GGA-PBEsol run on Be2Zn2STe3 in Pmm2 finished: V/N = 23 Å³ per atom
WC run on rhombohedral lanthanum yttrium oxide (LaYO3) in R-3 finished: V/N = 16 Å³ per atom
GGA-PBEsol run on cubic Mg6Ga2N in Fm-3m finished: V/N = 18 Å³ per atom
PET-OMat-S+D3(BJ) (machine-learned potential) run on ZrGeSSe3 in Cmc21 finished: V/N = 23 Å³ per atom
GGA-PBEsol run on tetragonal Fe6PtPdNi2 in P4mm finished: V/N = 12 Å³ per atom
r²SCAN+D3(BJ)-ATM run on orthorhombic Rb3Li2I5 in Immm finished: V/N = 38 Å³ per atom
GGA-PBEsol run on orthorhombic V2NiRh in Cmcm finished: V/N = 12 Å³ per atom
PET-OMAD-S (machine-learned potential) run on tetragonal scheelite BiVO4 in I41/a finished: V/N = 13 Å³ per atom; vs experimental value: BiVO4 (Pbcn): volume = 13.51 Å³/atom (diffraction)